Simulation summary

| Formula | Space group | Case | Theory | Remark | V/N [Å³ per atom] | observed |
|---|---|---|---|---|---|---|
| InPd2Pt | P4/mmm | - | DFT (LDA) | - | 15.3 | - |
| LuPPt | Amm2 | - | SevenNet-0 (machine-learned potential) | - | 18.4 | - |
| AuCsKP | P21/m | - | DFT (r2SCAN) | - | 31.8 | - |
| B2In2NSb3 | P3m1 | - | SCAN+rVV10 | - | 21.4 | - |
| ordered CaS0.5Se0.5 | R-3m | -0.75% (0001) biaxial strain | PET-OMAD-S (machine-learned potential) | - | 23.5 | - |
| C4Nb3W | P-6m2 | - | PET-OMAD-S (machine-learned potential) | - | 11.0 | - |
| Al3GaN2As2 | Amm2 | - | DFT (LDA) | - | 15.4 | - |
| wurtzite-derived Mg2N3P | - | - | DFT (LDA) | - | 10.6 | volume 10.87 Å³/atom (diffraction) |
| Cu5Pd | Cmmm | - | EAM (force field) | - | 12.4 | - |
| HfSeTaTe3 | P1 | - | optB88-vdW | - | 28.8 | - |
| Al3BP4 | P-4m2 | - | DFT (r2SCAN) | - | 18.2 | - |
| Cu2GeMgSe3Te | Cm | - | PET-OMAD-S (machine-learned potential) | - | 23.6 | - |
| AlNb3Ru4 | Cmmm | - | SevenNet-0 (machine-learned potential) | doubtful: it relaxed to a cell whose proportions differ from the given one's by over 8% | 15.4 | - |
| Li5NbO5 | C2/m | - | hybrid DFT (HSE06) | - | 9.6 | - |
| CoFeTa4 | I422 | - | DFT (r2SCAN) | - | 15.4 | - |
| PbO2 (lead(IV) oxide) | I41/amd | +3% (100) biaxial strain | DFT (r2SCAN) | - | 16.6 | unstrained PbO2 (P42/mnm): volume 13.88 Å³/atom (diffraction) |
| HfS2 (hafnium disulphide) | C2/m | - | r2SCAN+D3(BJ) | - | 22.6 | - |
| CsRhS2 | Immm | - | PET-OMat-S (machine-learned potential) | - | 30.0 | - |
| inverse perovskite InNTi3 | - | +3% axial strain in the [001] direction | SG4 | - | 14.4 | - |
| Si2Ta3Ti | Fmm2 | +1.5% (001) biaxial strain | hybrid DFT (HSE06) | - | 16.1 | - |
| Ca3F3P | P21/m | - | DFT (r2SCAN) | - | 20.6 | - |
| Al3AsGaP2Sb | Pmm2 | - | SCAN | - | 23.0 | - |
| RhScTi | P-62m | - | PET-OMAD-S (machine-learned potential) | - | 17.5 | - |
| NbTa4Mo | P3m1 | - | DFT-PBEsol | - | 17.2 | - |